formula & symmetry & case & lab value & method & remark & result \\
\hline
In$_{2}$Al$_{2}$STe$_{3}$ & P3m1 & ε$_{biax}$ = +2% in the (0001) plane & - & r2SCANh & - & computed band gap 1.1 eV \\
Nb$_{2}$WMo$_{4}$ & Fmm2 & uniaxial strain ∥ [010]: +3.6% & - & r2SCAN & - & volume 16 Å³ per atom \\
cadmium(II) oxide & Fm$\bar{3}$m & +1.6% (001) biaxial strain, out-of-plane dimension fixed & - & PET-OMat-S (machine-learned potential) & - & energy relative to the unstrained cell 5.507 meV/atom; mean in-plane stress, positive in tension 3.898 GPa \\
Mg$_{3}$RuPd$_{2}$InGa$_{2}$ & Amm2 & - & - & PET-MAD-S 1.6 (machine-learned potential) & - & bulk modulus 92 GPa \\
HfZrSnSe6 & R-3 & - & - & r2SCAN+D3(BJ) & - & volume 26 Å³ per atom \\
PbZn$_{4}$Se$_{5}$ & I4/mmm & - & - & r2SCAN & - & formation energy -0.5 eV per atom \\
C$_{10}$H$_{16}$N$_{4}$O$_{4}$ & P2$_{1}$/c & at 3 gigapascals & - & r2SCAN+D3(BJ) & - & lowest optical phonon at the zone centre (negative if imaginary) 18.71 cm⁻¹ \\
C$_{18}$H$_{15}$ClF$_{3}$NO & P1 & - & - & r2SCAN+D3(BJ) & doubtful & hole mass (harmonic mean over directions) 5.234 m_e \\
Ta$_{7}$Co & I4/mmm & - & - & PBEsol & - & computed band gap 0.0 eV \\
Mn$_{4}$Co$_{3}$Ni & P4/mmm & - & - & PBEsol & - & lowest optical phonon at the zone centre (negative if imaginary) 111.9 cm⁻¹ \\
nickel disulfide & P$\bar{3}$m1 & - & NiS2 (Pa-3): formation enthalpy -131.4 kJ/mol (298 K) & LDA & doubtful: it relaxed to a cell whose proportions differ from the given one's by over 8% & formation energy -0.5 eV per atom \\
Nb2CoIrPt8 & P-4m2 & - & - & OFR2 & - & net magnetic moment 0.2 μB per atom \\
C$_{3}$H$_{3}$BrO$_{2}$ & Cmc2$_{1}$ & at 4 gigapascals & - & DD-r2SCANH & - & computed smallest direct gap 5.175 eV; median energy of the optical transitions 11.80 eV \\
TaNbWS$_{6}$ & Cm & - & - & r2SCAN+D3(BJ) & - & mean distance from the W site to its 6 nearest neighbours 2.461 Å \\
Pb5SnS5Te & P3m1 & - & - & r2SCAN+rVV10 & - & computed smallest direct gap 0.712 eV \\
Zr$_{5}$Pt$_{4}$Au & P4/mmm & - & - & r2SCAN & - & formation energy -0.9 eV per atom \\
CuBiTe$_{3}$ & Cmc2$_{1}$ & - & - & HSE06 & - & formation energy -0.2 eV per atom \\
Cu$_{2}$Au$_{2}$Sn & P3m1 & - & - & r2SCAN & - & volume 17 Å³ per atom \\
Ti$_{2}$CuAl & P2$_{1}$/m & - & - & vdW-DF & - & density of states within about 0.2 eV of the Fermi level 0.755 states/eV per atom \\
Fe3PtMn4 & Pmmm & - & - & PBEsol & - & computed band gap 0.0 eV \\
Hg$_{8}$Ge & I4/mmm & lattice parameters set to Au$_{8}$Ge values & - & HSE06 & doubtful & density of states within about 0.2 eV of the Fermi level 0.229 states/eV per atom \\
chromium gallium carbide MAX phase & - & - & - & AM05 & - & density of states within about 0.2 eV of the Fermi level 0.845 states/eV per atom \\
UCo$_{2}$Ge$_{2}$ & I4/mmm & - & a = 4.008, c = 9.842 Å (diffraction) & PBEsol & - & lattice constant a 3.966 Å; lattice constant c 9.614 Å; density 11.01 g/cm³; mean distance to the nearest neighbour 2.455 Å; shortest distance from Ge to its first shell of neighbours 2.304 Å; longest distance from Ge to its first shell of neighbours 2.462 Å \\
Fe$_{4}$Pt$_{4}$Ni & I4/mmm & - & - & HSE06 & - & computed band gap 0.0 eV \\